We ran WC on BaTiTe3 [P63/mmc] (remark: without LO-TO splitting) and found that its highest Γ-point phonon frequency is 268 1/cm.

We ran DFT (PBEsol) on γ-magnesium orthogermanate (remark: without LO-TO splitting) and found that its highest Γ-point phonon frequency is 743 1/cm. Experiment gives it a highest zone-centre phonon of 777 cm⁻¹ (powder, Raman).

When elemental silicon-II is calculated with DFT (PBE) (remark: without LO-TO splitting), the highest Γ-point phonon frequency is 325 1/cm. In experiments on Si (Fd-3m), the highest zone-centre phonon is 520 cm⁻¹ (Raman scattering).

We ran DFT (PBEsol) on ZrLaNO2 [No. 51] (remark: without LO-TO splitting) and found that its highest Γ-point phonon frequency is 886 1/cm.

When AlInZn3O6 [No. 160] (+2% strain applied along the [0001] axis) is calculated with PET-MAD-S 1.6 (machine-learned potential) (remark: without LO-TO splitting), the highest Γ-point phonon frequency is 689 1/cm.

We ran PET-OMat-S (machine-learned potential) on famatinite AlGa3As4 (+0.5% isotropic strain within the (100) plane) (remark: without LO-TO splitting) and found that its highest Γ-point phonon frequency is 341 1/cm.

When CeO [Fm-3m] is calculated with WC (remark: without LO-TO splitting), the highest Γ-point phonon frequency is 376 1/cm.

When orthorhombic disodium chromate [No. 63] is calculated with DFT (PBE) (remark: doubtful; without LO-TO splitting), the highest Γ-point phonon frequency is 939 1/cm.

When LaPO4 [Cmcm] is calculated with SevenNet-l3i5 (machine-learned potential) (remark: without LO-TO splitting), the highest Γ-point phonon frequency is 1059 1/cm. When LaPO4 (P21/c) is measured, the highest zone-centre phonon is 1092 cm⁻¹ (powder, 295 K, infrared absorption).

We ran PET-OMat-S (machine-learned potential) on WSO6 [No. 123] (remark: without LO-TO splitting) and found that its highest Γ-point phonon frequency is 814 1/cm.

We ran CHGNet 0.3.0 (machine-learned potential) on indium(III) arsenide (InAs) (+2.4% isotropic strain within the (111) plane) (remark: without LO-TO splitting) and found that its highest Γ-point phonon frequency is 119 1/cm. Experimentally, unstrained InAs (F-43m) has a highest zone-centre phonon of 215 cm⁻¹ (polycrystal, far-infrared reflectivity).

We ran PET-OMat-S+D3(BJ) (machine-learned potential) on In2Sb2S3Te3 [Cm] (remark: without LO-TO splitting) and found that its highest Γ-point phonon frequency is 271 1/cm.